Co$_{9}$TiTa$_{2}$ (space group P-3m1), -1.5% isotropic strain within the (0001) plane | DFT (r2SCAN) (remark: without LO-TO splitting) | top zone-centre optical mode 321 cm-1
In4Al2AsP5 (space group P3m1) | DFT (PBEsol) | speed of sound (shear waves, polycrystal) 2.842 km s⁻¹ | Debye temperature Θ$_{D}$ from the average sound velocity 326.9 K
Al$_{2}$ScYN$_{4}$ (space group P4mm) | r2SCAN+D3(BJ)-ATM | computed smallest direct gap 0.596 eV
Pt$_{2}$Rb$_{3}$KH$_{4}$ (space group P-4m2) | WC | mean atomic volume 25.3 Å^3/atom
Be$_{4}$KAs$_{3}$ (space group P4/mmm) | DFT (r2SCAN) | enthalpy of formation -0.36 eV/atom
ScY$_{3}$C$_{2}$S$_{2}$ (space group P3m1) | PET-OMat-S (machine-learned potential) | minimum optical phonon frequency ω$_{min}$ at the Γ point (imaginary modes negative) 63.58 cm-1
PtMn$_{3}$ (space group Pm-3m), +1% isotropic strain within the (110) plane | DFT (r2SCAN) | DOS near E$_{F}$ (about ±0.2 eV) 0.746 states/eV per atom | mean Fermi speed 3.583 10⁵ m/s | near-E$_{F}$ spin polarization -34.86 % | largest local spin magnetic moment μ$_{spin}$ 3.623 μ_B; vs observed: PtMn3 (Pm-3m): ordered moment 3 μB (for Mn, give or take 0.3, at 77 K, by neutron diffraction, on a powder)
In$_{6}$Zr (space group Fm-3m) | hybrid DFT (HSE06) (remark: doubtful: it includes the strain energy of another functional's geometry) | enthalpy of formation -0.14 eV/atom
AlInSi2S6 (space group Cm), +2.4% uniaxial strain along [100] | HSE06+D3(BJ) | minimum optical phonon frequency ω$_{min}$ at the Γ point (imaginary modes negative) 69.06 cm-1
Pb$_{4}$SnSeTe$_{4}$ (space group C2/m) | DFT (PBEsol) | Hill-averaged shear modulus G$_{H}$ 28.22 GPa | Hill Young's modulus E$_{H}$ 70.48 GPa | highest Γ-point phonon frequency of the simulation cell 116.5 cm-1 | mixing energy relative to Pb$_{5}$SeTe$_{4}$ and Sn$_{5}$SeTe$_{4}$ in the C2/m structure -0.686 meV atom⁻¹ | Hill-averaged Poisson ratio 0.249 | polycrystalline longitudinal elastic wave velocity v$_{l}$ 3.247 km s⁻¹
nickel carbodiimide (NiCN$_{2}$) (space group R-3m) | revPBE0 | largest local spin magnetic moment μ$_{spin}$ 1.677 μ_B
Pt$_{2}$ZrMgSr (space group I-4m2) | r2SCAN+SOC | computed energy band gap 0.00 eV
PdTl$_{2}$Cl$_{3}$Br (space group Amm2) | r2SCAN+SOC | enthalpy of formation -0.92 eV/atom
Nb2Ru4Mo3 (space group P-3m1) | PET-OMAD-S (machine-learned potential) (remark: without LO-TO splitting) | top zone-centre optical mode 233 cm-1
Na2HfWO6 (space group R-3) | MS1 | enthalpy of formation -2.60 eV/atom
Cd2Hg2ZnSe5 (space group Cm), +1.5% biaxial strain in the (001) plane | Stillinger-Weber (force field) (remark: without LO-TO splitting) | top zone-centre optical mode 297 cm-1